crystal; symmetry; case; method; remark; result; experimental value
K2FeGe3Se8; P21; -; revPBE; it relaxed far from the starting structure; "a-axis length 7.693 angstrom; lattice parameter b 13.798 angstrom; c lattice constant 18.226 angstrom; lattice angle β 97.13 deg"; -
CsOH; Cmc21; -; SCAN; -; atomic volume 18.2 Å³ per atom; -
thenardite-type Cd2SiO4; -; -; HSE06+D3; -; "a-axis length 5.982 angstrom; lattice parameter b 9.749 angstrom; c lattice constant 11.778 angstrom"; a = 6.011 Å (single crystal, single-crystal X-ray diffraction, on the paper's own axes)
Ba3Gd2P4S16; Pbcn; -; BEEF-vdW; -; "a-axis length 19.554 angstrom; lattice parameter b 10.486 angstrom; c lattice constant 12.926 angstrom"; a = 19.127, b = 10.28, c = 12.648 Å (293 K, diffraction, on the paper's own axes)
Cd4P2I3; Pbca; based on the r²SCAN-rVV10 crystal structure; PBE0; -; calculated VBM–CBM gap 3.04 eV; -
face-centered cubic Pb; -; -; r2SCAN; -; "isotropic shear modulus 10.9 GPa; effective isotropic Young modulus Y 30.2 GPa; stiffness matrix element C11 51.9 GPa; stiffness matrix element C12 41.2 GPa; stiffness matrix element C13 41.2 GPa; stiffness matrix element C33 51.9 GPa"; shear modulus 5.5 GPa (293 K), Young's modulus 16 GPa (fcc, 298 K), C11 49.53 GPa (single crystal, 300 K), C12 42.3 GPa (at room temperature, on a single crystal)
Mg4Nb2O9; P-3c1; -; B3LYP; -; calculated min. direct gap 5.61 eV; -
CaV2O6; C2/m; based on the r2SCAN crystal structure; r2SCAN0; -; calculated min. direct gap 5.58 eV; -
Ba3ThSe7; Imm2; -; LDA; -; calculated VBM–CBM gap 0.68 eV; -
Cs2Ba3(P2O7)2; P212121; -; r2SCAN+rVV10; -; enthalpy of formation -2.89 eV per atom; -
ZrO2; P42/nmc; -; BLYP; -; enthalpy of formation -3.53 eV per atom; ZrO2 (monoclinic, P21/c): formation enthalpy -263.1 kcal/mol, or -3.803 eV/atom (298 K)
BaZnP2O7; P-1; -; HSEsol; -; atomic volume 12.8 Å³ per atom; volume 13.01 Å³/atom (diffraction)